Compound & Space group & System & Theory & Result & experimental value \\
\hline
Ti$_{4}$SiC$_{2}$N$_{3}$ & R3m & - & PET-OMat-S (machine-learned potential) & elastic modulus C$_{44}$ 145.5 GPa; Hill-averaged Poisson ratio 0.247; longitudinal sound speed in the polycrystalline material 9.415 km/s; S-wave velocity of the polycrystalline material 5.456 km/s; elastic Debye temperature θ$_{D}$ 849.1 K & - \\
Pd$_{2}$Ni$_{2}$GeSi & P4mm & - & PET-OMat-S (machine-learned potential) & elastic modulus C$_{44}$ 56.35 GPa; Hill-averaged Poisson ratio 0.356; longitudinal sound speed in the polycrystalline material 5.206 km/s; S-wave velocity of the polycrystalline material 2.460 km/s; elastic Debye temperature θ$_{D}$ 347.5 K & - \\
TaMoW2Co8 & P3m1 & - & PET-OMat-S (machine-learned potential) & elastic modulus C$_{44}$ 86.03 GPa; Hill-averaged Poisson ratio 0.294; longitudinal sound speed in the polycrystalline material 5.345 km/s; S-wave velocity of the polycrystalline material 2.889 km/s; elastic Debye temperature θ$_{D}$ 417.3 K & - \\
carbon diselenide & Pa$\bar{3}$ & - & optB88-vdW & elastic modulus C$_{44}$ 4.81 GPa; Hill-averaged Poisson ratio 0.405 & - \\
Ru5InAl4 & P4/mmm & - & PET-OMAD-S (machine-learned potential) & elastic modulus C$_{44}$ 117.6 GPa; Hill-averaged Poisson ratio 0.297; longitudinal sound speed in the polycrystalline material 6.054 km/s; S-wave velocity of the polycrystalline material 3.251 km/s; elastic Debye temperature θ$_{D}$ 450.8 K & - \\
barium aluminum tin oxide (BaAl$_{2}$SnO$_{6}$) & P4/mmm & - & SevenNet-0 (machine-learned potential) & elastic modulus C$_{44}$ 41.29 GPa; Hill-averaged Poisson ratio 0.419 & - \\
intermetallic ScTaBi & I4/mmm & - & PET-OMAD-S (machine-learned potential) & elastic modulus C$_{44}$ 31.28 GPa; Hill-averaged Poisson ratio 0.315; longitudinal sound speed in the polycrystalline material 3.737 km/s; S-wave velocity of the polycrystalline material 1.944 km/s; elastic Debye temperature θ$_{D}$ 232.7 K & - \\
Ca2CuRh3 & R-3m & - & PET-OMat-S (machine-learned potential) & elastic modulus C$_{44}$ 41.00 GPa; Hill-averaged Poisson ratio 0.310; longitudinal sound speed in the polycrystalline material 4.896 km/s; S-wave velocity of the polycrystalline material 2.571 km/s; elastic Debye temperature θ$_{D}$ 328.6 K & - \\
Ba$_{2}$CdSe$_{2}$F$_{2}$ & P$\bar{4}$m2 & - & PET-MAD-S 1.6 (machine-learned potential) & elastic modulus C$_{44}$ 31.19 GPa; Hill-averaged Poisson ratio 0.270; longitudinal sound speed in the polycrystalline material 3.797 km/s; S-wave velocity of the polycrystalline material 2.130 km/s; elastic Debye temperature θ$_{D}$ 241.0 K & - \\
BaOsF6 & R-3m & - & SevenNet-l3i5 (machine-learned potential) & elastic modulus C$_{44}$ 13.45 GPa; Hill-averaged Poisson ratio 0.354; longitudinal sound speed in the polycrystalline material 3.340 km/s; S-wave velocity of the polycrystalline material 1.590 km/s; elastic Debye temperature θ$_{D}$ 212.7 K & - \\
InAl$_{5}$PAs$_{5}$ & P3m1 & - & SevenNet-0 (machine-learned potential) & elastic modulus C$_{44}$ 26.98 GPa; Hill-averaged Poisson ratio 0.300; empirically predicted hardness H$_{V}$ 4.622 GPa; longitudinal sound speed in the polycrystalline material 5.320 km/s; S-wave velocity of the polycrystalline material 2.845 km/s; elastic Debye temperature θ$_{D}$ 328.1 K & - \\
intermetallic ScTaMoIr & F$\bar{4}$3m & using the TiTaMoIr cell parameters & DFT (PBEsol) & elastic modulus C$_{44}$ 100.5 GPa; Hill-averaged Poisson ratio 0.314; longitudinal sound speed in the polycrystalline material 5.419 km/s; S-wave velocity of the polycrystalline material 2.819 km/s; elastic Debye temperature θ$_{D}$ 377.6 K & - \\
aluminum indium sulfide (AlInS$_{2}$) & R$\bar{3}$m & using the ScInS$_{2}$ cell parameters & DFT (PBEsol) & elastic modulus C$_{44}$ 16.44 GPa; Hill-averaged Poisson ratio 0.295; longitudinal sound speed in the polycrystalline material 4.277 km/s; S-wave velocity of the polycrystalline material 2.307 km/s; elastic Debye temperature θ$_{D}$ 275.3 K & - \\
CoAl2 & Fm-3m & - & DFT (LDA) & elastic modulus C$_{44}$ 50.84 GPa; Hill-averaged Poisson ratio 0.317; longitudinal sound speed in the polycrystalline material 6.875 km/s; S-wave velocity of the polycrystalline material 3.561 km/s; elastic Debye temperature θ$_{D}$ 488.8 K & - \\
anti-Ruddlesden-Popper Sr$_{4}$Sb$_{2}$O & I4/mmm & - & MACE-MPA-0 (machine-learned potential) & elastic modulus C$_{44}$ 22.06 GPa; Hill-averaged Poisson ratio 0.234; longitudinal sound speed in the polycrystalline material 4.049 km/s; S-wave velocity of the polycrystalline material 2.386 km/s; elastic Debye temperature θ$_{D}$ 250.7 K & - \\
intermetallic TaMnPd$_{6}$ & P4/mmm & - & PET-OMat-S (machine-learned potential) & elastic modulus C$_{44}$ 107.7 GPa; Hill-averaged Poisson ratio 0.295; longitudinal sound speed in the polycrystalline material 4.870 km/s; S-wave velocity of the polycrystalline material 2.626 km/s; elastic Debye temperature θ$_{D}$ 351.4 K & - \\
BaGe2 & P6/mmm & - & MACE-MPA-0 (machine-learned potential) & elastic modulus C$_{44}$ 25.01 GPa; Hill-averaged Poisson ratio 0.358 & - \\
Pb2Sc2S3Po2 & P-3m1 & - & r²SCAN+rVV10 & elastic modulus C$_{44}$ 7.84 GPa; Hill-averaged Poisson ratio 0.368 & - \\
Hf2V3Co & R-3m & - & MACE-MPA-0 (machine-learned potential) & elastic modulus C$_{44}$ 49.57 GPa; Hill-averaged Poisson ratio 0.355; longitudinal sound speed in the polycrystalline material 4.667 km/s; S-wave velocity of the polycrystalline material 2.211 km/s; elastic Debye temperature θ$_{D}$ 296.3 K & - \\
RbLiZnS2 & I-4m2 & - & PET-MAD-S 1.6 (machine-learned potential) & elastic modulus C$_{44}$ 13.83 GPa; Hill-averaged Poisson ratio 0.233; longitudinal sound speed in the polycrystalline material 4.166 km/s; S-wave velocity of the polycrystalline material 2.459 km/s; elastic Debye temperature θ$_{D}$ 290.8 K & - \\
Cs$_{2}$SnH$_{5}$F & I4mm & - & SevenNet-0 (machine-learned potential) & elastic modulus C$_{44}$ 7.63 GPa; Hill-averaged Poisson ratio 0.263; longitudinal sound speed in the polycrystalline material 2.463 km/s; S-wave velocity of the polycrystalline material 1.396 km/s; elastic Debye temperature θ$_{D}$ 170.2 K & - \\
intermetallic NbRu & P4/nmm & - & SevenNet-l3i5 (machine-learned potential) & elastic modulus C$_{44}$ 49.19 GPa; Hill-averaged Poisson ratio 0.407; longitudinal sound speed in the polycrystalline material 5.160 km/s; S-wave velocity of the polycrystalline material 2.040 km/s; elastic Debye temperature θ$_{D}$ 271.8 K & - \\
W5Mo3 & P4/mmm & - & hybrid DFT (HSE06) & elastic modulus C$_{44}$ 142.2 GPa; Hill-averaged Poisson ratio 0.283; longitudinal sound speed in the polycrystalline material 5.771 km/s; S-wave velocity of the polycrystalline material 3.176 km/s; elastic Debye temperature θ$_{D}$ 421.4 K & - \\
rock-salt YS & Fm-3m & - & DFT (PBEsol) & elastic modulus C$_{44}$ 23.62 GPa; Hill-averaged Poisson ratio 0.302; longitudinal sound speed in the polycrystalline material 5.814 km/s; S-wave velocity of the polycrystalline material 3.096 km/s; elastic Debye temperature θ$_{D}$ 377.2 K & C44 30 GPa, Poisson's ratio 0.284 (single crystal, isotropic average of ultrasonic single-crystal elastic constants), longitudinal speed of sound 5794 m/s (NaCl type, polycrystal), transverse speed of sound 3.181 km/s (single crystal, isotropic average of ultrasonic single-crystal elastic constants), Debye temperature 370 K (from elastic constants, calculated from measured sound velocities, sound velocity) \\
intermetallic Mo$_{2}$Co & I4/mcm & - & PET-OMat-S (machine-learned potential) & elastic modulus C$_{44}$ 106.3 GPa; Hill-averaged Poisson ratio 0.331; longitudinal sound speed in the polycrystalline material 6.075 km/s; S-wave velocity of the polycrystalline material 3.054 km/s; elastic Debye temperature θ$_{D}$ 423.2 K & - \\
Re3Ir & Pm-3m & on the lattice of Mn3Ir & DFT (LDA) & elastic modulus C$_{44}$ 653.7 GPa; Hill-averaged Poisson ratio 0.311; longitudinal sound speed in the polycrystalline material 7.848 km/s; S-wave velocity of the polycrystalline material 4.108 km/s; elastic Debye temperature θ$_{D}$ 613.0 K & - \\
intermetallic CaNiGa$_{6}$ & P4/mmm & - & MACE-MPA-0 (machine-learned potential) & elastic modulus C$_{44}$ 29.39 GPa; Hill-averaged Poisson ratio 0.283; longitudinal sound speed in the polycrystalline material 4.144 km/s; S-wave velocity of the polycrystalline material 2.281 km/s; elastic Debye temperature θ$_{D}$ 286.3 K & - \\
intermetallic Ta$_{3}$Fe$_{2}$Cu & P4/mmm & - & MACE-MPA-0 (machine-learned potential) & elastic modulus C$_{44}$ 64.38 GPa; Hill-averaged Poisson ratio 0.403; longitudinal sound speed in the polycrystalline material 4.007 km/s; S-wave velocity of the polycrystalline material 1.614 km/s; elastic Debye temperature θ$_{D}$ 222.9 K & - \\
intermetallic IrNi$_{3}$Cu$_{2}$ & P$\bar{3}$m1 & - & PET-OMat-S (machine-learned potential) & elastic modulus C$_{44}$ 64.65 GPa; Hill-averaged Poisson ratio 0.320; longitudinal sound speed in the polycrystalline material 5.097 km/s; S-wave velocity of the polycrystalline material 2.623 km/s; elastic Debye temperature θ$_{D}$ 384.2 K & - \\
ZrNi2Sb & P63/mmc & - & PET-OMat-S (machine-learned potential) & elastic modulus C$_{44}$ 74.72 GPa; Hill-averaged Poisson ratio 0.316; longitudinal sound speed in the polycrystalline material 5.152 km/s; S-wave velocity of the polycrystalline material 2.672 km/s; elastic Debye temperature θ$_{D}$ 352.7 K & - \\
CoPt4Ni3 & I4/mmm & - & EAM (force field) & elastic modulus C$_{44}$ 89.07 GPa; Hill-averaged Poisson ratio 0.377; longitudinal sound speed in the polycrystalline material 4.227 km/s; S-wave velocity of the polycrystalline material 1.879 km/s; elastic Debye temperature θ$_{D}$ 270.8 K & - \\
intermetallic BaMgZn$_{2}$ & R3m & - & PET-OMat-S (machine-learned potential) & elastic modulus C$_{44}$ 6.67 GPa; Hill-averaged Poisson ratio 0.290; longitudinal sound speed in the polycrystalline material 3.111 km/s; S-wave velocity of the polycrystalline material 1.692 km/s; elastic Debye temperature θ$_{D}$ 184.7 K & - \\